Fe3Co2Pd in P4/mmm, (110) surface, 7.7 Å film by DFT-r2SCAN => E$_{vac}$ − E$_{F}$ 4.75 eV
CsSnSb in P6$_{3}$mc by DFT-r2SCAN => atomic volume 42.0 A^3/atom
(010)-oriented LaRuSi$_{2}$ surface in P2$_{1}$/m, 10.2 Å thick by PET-MAD-S 1.6 (machine-learned potential) => surface formation energy 1.48 J m-2
SrGaP in Pnma by SevenNet-l3i5 (machine-learned potential) => atomic volume 24.6 A^3/atom
Ca$_{4}$Mg$_{3}$ in I4/mmm by DFT-r2SCAN => unit-cell edge length a 3.852 Å, cell length c 31.50 Å, density 1.658 g/cc, mean distance to the closest neighbouring atom 3.350 Å, mean nearest-neighbour (NN) distance of magnesium for a coordination number of 12 3.498 Å
2H-NbS2 in P63/mmc, Zn substituting for Nb, 1 in 8 by DFT-r2SCAN (remark: doubtful: the cells may differ in a second way, such as a distortion that only some of them made, so their differences needn't come from the stated change) => mean density of states in a window of roughly ±0.4 eV centred on E$_{F}$ 0.558 states/eV per atom
Mn2GeSe4 in I-42m, (101) surface, 15.2 Å film by DFT-HSE06 (remark: not the ground state) => highest spin moment of any atom 4.513 μ_B
Hf$_{2}$Si (dihafnium silicide) in I4/mcm, point defect $\mathrm{Nb_{Hf}}$, substituted fraction x = 1/16 by PET-OMAD-S (machine-learned potential) => substitutional energy 0.23 eV
La$_{2}$YScO$_{6}$ in R3 by DFT-HSE06 => formation energy -3.56 eV atom⁻¹
MnTe$_{2}$ (manganese ditelluride) in Cmcm, point defect $\mathrm{V_{Te}}$ (q = 0), 24-atom host supercell by rVV10 => mean radial displacement of the defect's first coordination shell (positive outward) 0.405 Å, maximum atomic displacement in the host lattice 1.522 Å
ThOsSi$_{3}$ in I4mm, point defect $\mathrm{Ge_{Si}}$ (5-fold site), 16.7% Ge doping by mBEEF => mean density of states in a window of roughly ±0.4 eV centred on E$_{F}$ 0.355 states/eV per atom
benitoite-type BaSi$_{4}$O$_{9}$, point defect $\mathrm{Te_{Si}}$ (6-fold site), substituted fraction x = 1/8 by HSE12s => calculated largest E$_{g}$ near the Fermi energy 4.892 eV, calculated ε(lowest unoccupied) − ε(highest occupied) 4.892 eV
Pd3CuZn in Cmcm, (001) surface, 4.0 Å film by r2SCAN+SOC => mean density of states in a window of roughly ±0.2 eV centred on E$_{F}$ 0.598 states/eV per atom
SrCaZn2Si2 in P-3m1 by DFT-r2SCAN => unit-cell edge length a 4.237 Å, cell length c 8.642 Å
Mg$_{2}$ZrRh in C2/m, point defect $\mathrm{V_{Rh}}$ (q = 0), 32-atom host supercell by r2SCAN+rVV10 => mean density of states in a window of roughly ±0.4 eV centred on E$_{F}$ 0.553 states/eV per atom
Cs$_{2}$PbPdCl$_{6}$ in Fm$\bar{3}$m, point defect $\mathrm{Pt_{Pd}}$, substituted fraction x = 1/4 by PBEsol+DMFT => maximum dynamically screened moment of a d shell in the paramagnetic state 0.657 μ_B, max. d-shell μ$_{inst}$ 0.997 μ_B
(001)-oriented Co$_{4}$InS$_{8}$ surface in F$\bar{4}$3m, 9.6 Å thick by DFT-HSE06 => calculated E$_{gap}$ 0.00 eV
La$_{4}$CoBi$_{2}$ in Cmmm by vdW-DF-cx => mean density of states in a window of roughly ±0.4 eV centred on E$_{F}$ 0.693 states/eV per atom
(110)-oriented Zr$_{2}$MnCu surface in P4/mmm, 9.0 Å thick by DFT-HSE06 => mean density of states in a window of roughly ±0.2 eV centred on E$_{F}$ 0.613 states/eV per atom
ScHf2Zn9, (100) film, about 8 Å thick (on the ordered crystal's own axes), with Ag for the outermost Zn by DFT-r2SCAN => E$_{vac}$ − E$_{F}$ 4.18 eV
(100)-oriented BaAg$_{2}$Bi$_{2}$ surface in P4/nmm, 7.4 Å thick by optB88-vdW => calculated E$_{gap}$ 0.00 eV
Hf2ZrNi3Ga3 in Amm2 by MS-B86bl => mean density of states in a window of roughly ±0.4 eV centred on E$_{F}$ 0.418 states/eV per atom
NaICl2 in P63/mmc, (11-20) surface, 10.9 Å film by DFT-HSE06 => mean distance to the closest neighbouring atom 2.617 Å, film thickness t from the outermost nuclear positions 8.997 Å, min. internuclear distance 2.549 Å
cadmium silicon phosphide chalcopyrite by DFT-HSE06 => calculated E$_{gap}$ 2.03 eV; vs experiment: band gap 2.2 eV (chalcopyrite, 298 K)
MgHf$_{2}$C in R$\bar{3}$m, point defect $\mathrm{N_{C}}$, substituted fraction x = 1/13 by PET-MAD-S 1.6 (machine-learned potential) => substitutional energy -1.62 eV
TaNb$_{7}$C$_{4}$ in Cm, pair arrangement: intermediate by DFT-r2SCAN => mean density of states in a window of roughly ±0.4 eV centred on E$_{F}$ 0.348 states/eV per atom
full-Heusler Co$_{2}$FeAl by MS-B86bl => mean density of states in a window of roughly ±0.4 eV centred on E$_{F}$ 0.267 states/eV per atom, spin polarization near E$_{F}$ 54.54 %, highest spin moment of any atom 2.798 μ_B; vs experiment: CoFe0.5Al0.5 (Pm-3m): ordered moment 2.68 μB (film, 10 nm, for Fe, 300 K, XMCD sum rules)
monoclinic strontium orthosilicate, point defect $\mathrm{Rb_{Sr}}$ (8-fold site), substituted fraction x = 1/8 by DFT-PBEsol => calculated largest E$_{g}$ near the Fermi energy 4.479 eV, calculated ε(lowest unoccupied) − ε(highest occupied) 0.000 eV
KBrF4 in I4/mcm, neutral F vacancy, 24-atom cell by DFT-r2SCAN => mean radial displacement of the defect's first coordination shell (positive outward) 0.002 Å, maximum atomic displacement in the host lattice 0.324 Å
SiSn in Fmmm by optB86b-vdW => mean density of states in a window of roughly ±0.4 eV centred on E$_{F}$ 0.146 states/eV per atom
In$_{2}$Ga$_{2}$BAs$_{5}$ in R3m by PET-MAD-S 1.6 (machine-learned potential) (remark: without LO-TO splitting) => highest-frequency Γ mode without LO–TO splitting 623 cm-1
(001)-oriented La$_{2}$SnO surface in P4/nmm, 9.2 Å thick by SOGGA (remark: doubtful: it includes the strain energy of another functional's geometry) => surface formation energy 0.51 J m-2